Simulation summary

Calculations on PtAu8In (space group Cmmm, orthorhombic) with r²SCAN yield a cell volume per atom of 17.5 Å3/atom. Calculations on FeOF (iron oxyfluoride) (space group Pmmn, orthorhombic) with r²SCAN+rVV10 yield a cell volume per atom of 10.9 Å3/atom. Calculations on ThRhIrZn (space group P4/nmm, tetragonal) with r²SCAN yield a cell volume per atom of 18.4 Å3/atom. Calculations on SrMgSiS4 (space group Ama2) with GGA-PBE yield a cell volume per atom of 24.1 Å3/atom. Calculations on BiIrF6 (space group R-3, rhombohedral) with r²SCAN yield a cell volume per atom of 14.9 Å3/atom. With r²SCAN+U, we obtain for Cs2MgNiO4 (space group I-4, tetragonal) a cell volume per atom of 18.5 Å3/atom. Calculations on Ti6In2N (space group P-3m1, trigonal) with r²SCAN yield a cell volume per atom of 16.3 Å3/atom. Measurements on PtB (P63/mmc) find a volume of 9.91 Å³/atom (diffraction). Calculations on PtB (platinum monoboride) (space group P-6m2, hexagonal) with GGA-PBE yield a cell volume per atom of 11.8 Å3/atom. When KAlSiO4 (P63) is measured, the volume is 14.35 Å³/atom (diffraction). Calculations on kalsilite (KAlSiO4) (space group P63, hexagonal) with r²SCAN0 yield a cell volume per atom of 14.2 Å3/atom. Calculations on Bi2ZnTiO6 (bismuth zinc titanate) (space group R3, rhombohedral) with HSE yield a cell volume per atom of 12.9 Å3/atom. With GGA-PBE, we obtain for ZrPd2Zn (space group Fm-3m, cubic) a cell volume per atom of 16.7 Å3/atom. With r²SCAN, we obtain for LiReN2 (space group P63/mmc) a cell volume per atom of 9.2 Å3/atom.